First-principles data

| Crystal | Space group | Theory | Remark | Result | lab value |
|---|---|---|---|---|---|
| vertical Sb2Te3/MoO3 heterostructure of monolayers | - | r2SCAN+rVV10 | unreliable, as it has next to no gap | binding energy Eb 15.9 meV/Å^2; interlayer distance 3.08 Å | - |
| trigonal BaMg2P2(0001)/hexagonal CdS(11-20) interface, coincidence cell 2 | - | r2SCAN+rVV10 with HSE06 band edges | - | barrier height for holes going from BaMg2P2 to CdS 0.793 eV; barrier height for electrons going from CdS to BaMg2P2 0.358 eV | - |
| R-3m GaGeTe(0001) on Fd-3m Ge(111) | - | r2SCAN+rVV10 | - | work of interfacial separation 0.713 J/m²; shortest nearest-neighbor distance across the interface 3.43 Å; interface dipole potential -0.405 eV | - |
| tetragonal HfO2(001) on pyrochlore Ca2Ta2O7(110), coincidence cell 2 | - | r2SCAN+rVV10 | - | work of interfacial separation 1.22 J/m²; shortest nearest-neighbor distance across the interface 2.03 Å; interface dipole potential 1.54 eV | - |
| cubic BeTe | F-43m | DFT (r2SCAN) | - | mass per unit volume 5.01 g/cm3; energy above the convex hull of competing phases -465 meV atom⁻¹; cohesive energy Ec 3.50 eV/atom | density 5.09 g/cm³ (zincblende, calculated density), cohesive energy 661 kJ/mol (heats of formation) |
| monoclinic HfO2(10-1) on trigonal SrZn2P2(10-11) | - | r2SCAN+rVV10 | - | work of interfacial separation 0.943 J/m²; shortest nearest-neighbor distance across the interface 1.98 Å; interface dipole potential 0.271 eV | - |
| Im-3m Na(100) on P4/nmm ZrSiSe(001) | - | r2SCAN+rVV10 | - | work of interfacial separation 0.782 J/m²; shortest nearest-neighbor distance across the interface 2.81 Å; work function of Na minus that of ZrSiSe -2.28 eV | - |
| rhombohedral BaZr(BO3)2 | R-3c | DFT (r2SCAN) | - | V/N 13.2 A^3/atom | BaZr(BO3)2 (R3c): volume 13.07 Å³/atom (diffraction) |
| HfTiO4/GaN interface | - | DFT (r2SCAN) | a learned potential made the glass | insulator density 6.18 g/cm3; electronic dielectric constant of the gate insulator 4.40 | - |
| monoclinic Ni3Sn4(001) on cubic AlAs(100) | - | r2SCAN+rVV10 | - | shortest nearest-neighbor distance across the interface 2.34 Å; interface dipole potential -0.418 eV | - |
| WGe2/SiGe(110) interface | - | DFT (r2SCAN) | - | interfacial energy 1.06 J/m² | - |
| Cu(100)–single-layer PdSe2 interface | - | r2SCAN+rVV10 | the sheet didn't stay whole | unrelaxed W_sep 1.98 J/m²; interlayer distance 1.87 Å; work function Φ of the contact 4.59 eV; vacuum level shift on adding the 2D layer 0.529 eV | - |
| tetragonal MgF2(100) on cubic CsHgF3(100) | - | r2SCAN+rVV10 | - | work of interfacial separation 0.689 J/m²; shortest nearest-neighbor distance across the interface 2.03 Å; interface dipole potential 1.98 eV | - |
| Ni2Si/GaAs(100) interface | - | DFT (r2SCAN) | - | interfacial energy 1.56 J/m² | - |
| cubic InAs(110)/tetragonal CuInS2(101) interface | - | r2SCAN+rVV10 with HSE06 band edges | - | barrier height for holes going from InAs to CuInS2 0.319 eV; barrier height for electrons going from CuInS2 to InAs -0.579 eV | - |
| InAs0.6875P0.3125/InAs0.125P0.875 on InAs0.5P0.5(110) | - | HSE06+SOC | - | barrier height for electrons going from InAs0.6875P0.3125 to InAs0.125P0.875 0.170 eV; barrier height for holes going from InAs0.6875P0.3125 to InAs0.125P0.875 0.251 eV; calculated band gap Eg of InAs0.6875P0.3125 0.630 eV; calculated band gap Eg of InAs0.125P0.875 1.05 eV | - |
| In2O3(01−12) (corundum structure) covered by Cu(001) | - | r2SCAN+rVV10 | this method failed a lab check: a work of adhesion's change between two substrates | work of separation (WoS) 1.79 J/m²; adhesion energy Wad (capped at twice the metal's surface energy) 1.79 J/m²; contact angle 96.4 degrees | - |
| ZrO2(100) (polar orthorhombic hafnia structure) covered by Pd(111) | - | r2SCAN+rVV10 | this method failed a lab check: a work of adhesion's change between two substrates | work of separation (WoS) 1.34 J/m²; adhesion energy Wad (capped at twice the metal's surface energy) 1.34 J/m²; contact angle 107 degrees | - |
| cubic HoTl(100) on a cubic Y3Al5O12(100) substrate | - | r2SCAN+rVV10 with HSE06 band edges | this method failed a lab check: a barrier's change between two metals on one substrate; 4f levels left out | Schottky barrier Φn 1.03 eV; Schottky barrier Φp 5.22 eV | - |
| cubic Ag2O(110) on cubic Ge(110) | - | r2SCAN+rVV10 | - | work of interfacial separation 2.16 J/m²; shortest nearest-neighbor distance across the interface 1.79 Å; interface dipole potential -0.115 eV | - |
| HfO2(111) (baddeleyite structure) covered by Pt(111) | - | r2SCAN+rVV10 | - | interfacial distance 1.84 Å | - |
| tetragonal Bi2O2Se(101)/chalcopyrite MgGeP2(001) interface | - | r2SCAN+rVV10 with HSE06 band edges | - | barrier height for holes going from Bi2O2Se to MgGeP2 -0.267 eV; barrier height for electrons going from MgGeP2 to Bi2O2Se -1.40 eV | - |
| Fm-3m Fe3Si(111) on R-3m NiCl2(0001) | - | r2SCAN+rVV10 | this method failed a lab check: work of separation | work of interfacial separation 0.876 J/m² | - |
| orthorhombic BiVO4(001)/2H-AgAlO2(11-20) interface | - | r2SCAN+rVV10 with HSE06 band edges | - | barrier height for holes going from BiVO4 to AgAlO2 -0.271 eV; barrier height for electrons going from AgAlO2 to BiVO4 0.403 eV | - |
| C49 ZrSi2(010) on tetragonal AlInAs2(001) [zincblende (100)] | - | r2SCAN+rVV10 | this method failed a lab check: work of separation | work of interfacial separation 1.98 J/m² | - |
| MAX-phase V2GaC(0001) on orthorhombic GeAsSe(001) | - | r2SCAN+rVV10 | this method failed a lab check: work of separation | work of interfacial separation 2.34 J/m² | - |
| monoclinic NbSb2(20-1) on marcasite-type CuSe2(010) | - | r2SCAN+rVV10 | - | work of interfacial separation 0.910 J/m²; shortest nearest-neighbor distance across the interface 2.63 Å; work function of NbSb2 minus that of CuSe2 -0.426 eV | - |
| tetragonal Nd2O2Te(101)/cubic GaAs(111)A interface, coincidence cell 3 | - | r2SCAN+rVV10 with HSE06 band edges | 4f levels left out | barrier height for holes going from Nd2O2Te to GaAs -0.818 eV; barrier height for electrons going from GaAs to Nd2O2Te 0.0486 eV | - |
| P3121 BaZnO2(01-12) on Ima2 Ba2In2O5(100) | - | r2SCAN+rVV10 | - | shortest nearest-neighbor distance across the interface 1.90 Å; interface dipole potential -0.592 eV | - |
| monoclinic ZrSe3(101)/cubic CdS(100) interface | - | r2SCAN+rVV10 with HSE06 band edges | - | barrier height for holes going from ZrSe3 to CdS 0.342 eV; barrier height for electrons going from CdS to ZrSe3 -0.821 eV | - |
| orthorhombic Pd2B(110) on hexagonal Hf5Si3(10-11) | - | r2SCAN+rVV10 | - | work of interfacial separation 3.81 J/m²; shortest nearest-neighbor distance across the interface 2.43 Å; work function of Pd2B minus that of Hf5Si3 0.748 eV | - |
| trigonal BaMg2As2(0001) on tetragonal TmOI(001) | - | r2SCAN+rVV10 | - | work of interfacial separation 0.279 J/m²; shortest nearest-neighbor distance across the interface 3.23 Å; interface dipole potential 0.572 eV | - |